a hybrid's calculation of manganese's light (HSE06 ΔSCF on r²SCAN+U's structure, scaled to measurement) run on Ca2HfO4 [Pbca] finished: energy of Mn²⁺'s emission = 2.09 eV
hybrid DFT (HSE06) run on orthorhombic Ag2SiTe3 [Cmc21] finished: theoretical band gap = 1.30 eV
SCAN run on monoclinic BeN2Th [P21/m] finished: net moment = 0.00 μB/atom
r²SCAN+rVV10 run on cubic F9Sn2Ta [P213] finished: volume = 17.6 Å³/atom
r²SCAN+U run on monoclinic Mg8O17Ta4 [C2], ISPIN = 1 finished: volume = 11.1 Å³/atom
DFT (r2SCAN) run on KScTe2 [I4/mcm] finished: energy of formation = -1.33 eV/atom
hybrid DFT (HSE06) run on double perovskite Ba2ScNbO6 [Fm-3m] finished: energy of formation = -3.24 eV/atom
optB86b-vdW run on trigonal F6Nb3Se6Si2 [P321] finished: exfoliation energy = 7.9 meV/Å²
DFT (r2SCAN) run on monoclinic Cu3Nb4O14 [P21/c] finished: density = 5.59 g/cm³, cohesive energy = 5.74 eV/atom, states at Fermi level = 0.135 per eV per atom
DFT (r2SCAN) run on orthorhombic Ac3BiC [Pnma], (101) facet finished: surface energy = 0.60 J/m2
DFT (r2SCAN) run on monoclinic HfMgO8Ta2 [C2/c], (010) facet, against: SiC finished: semilocal ionisation energy = 7.65 eV, semilocal electron affinity = 2.84 eV
DFT (r2SCAN) run on Si7C [P-43m] finished: density = 2.50 g/cm³, energy above competing phases = 261 meV/atom, cohesive energy = 4.85 eV/atom, states at Fermi level = 0.02 per eV per atom
DFT (r2SCAN) run on TiSi2 [I41/amd] finished: volume = 14.2 Å³/atom; vs observed: TiSi2 (Fddd): volume = 14.14 Å³/atom (diffraction)
DFT (r2SCAN) run on tetragonal Ga5Mn2 [P4/mbm], (110) facet finished: surface energy = 1.08 J/m2
r²SCAN+U run on trigonal Li2NiO2 [P-3m1] finished: largest atomic moment = 1.69 μB, magnetisation = 0.00 T, lead of parallel spins over the best other order = -1 meV per magnetic atom
DFT (r2SCAN) run on tetragonal CN4Si2 [P42/m], (110) facet finished: ionization energy = 6.86 eV